{"formula": "trigonal AlZn4LiSe6", "sg": "P3", "xc": "HSE06", "calculated band gap [eV]": 3.0}
{"formula": "magnesium metasilicate ilmenite", "xc": "r2SCAN", "energy of formation [eV per atom]": -3.0, "experiment": "formation enthalpy -1486.6 kJ/mol (ilmenite, 298.15 K)"}
{"formula": "trigonal InPt3As5", "sg": "P-3", "xc": "r2SCAN+rVV10", "density [g/cm³]": 10.57, "energy above competing phases [meV/atom]": 82, "cohesive energy [eV/atom]": 4.55, "states at Fermi level [per eV per atom]": 0.12}
{"formula": "ZrO2", "sg": "Pca21", "xc": "HSE06", "calculated least direct gap [eV]": 5.64, "experiment": "ZrO2 (monoclinic, P21/c): smallest direct gap 5.3 eV (electron energy loss spectroscopy)"}
{"formula": "orthorhombic AuSr3PO2", "sg": "Pbcm", "xc": "r2SCAN", "calculated least direct gap [eV]": 1.41}
{"formula": "orthorhombic tricobalt tetraselenide (Co3Se4)", "sg": "Cmce", "xc": "r2SCAN", "volume [Å³ per atom]": 16, "experiment": "Co3Se4 (C2/m): volume 16.40 Å³/atom (diffraction)"}
{"formula": "Ta19Ir18Cu3", "sg": "P4/nmm", "xc": "r2SCAN", "volume [Å³ per atom]": 16}
{"formula": "BeScON", "sg": "P3m1", "xc": "r2SCAN", "density [g/cm³]": 3.63, "energy above competing phases [meV/atom]": 204, "cohesive energy [eV/atom]": 6.24}